huntite-type YGa3(BO3)4: calculated and measured properties

Highest zone-center phonon (calculated without LO-TO splitting). Calculations give 1325 cm⁻¹ with r²SCAN and 1342 cm⁻¹ with r2SCANh. In the lab it is 1330 cm⁻¹ (powder, IR absorption in KBr).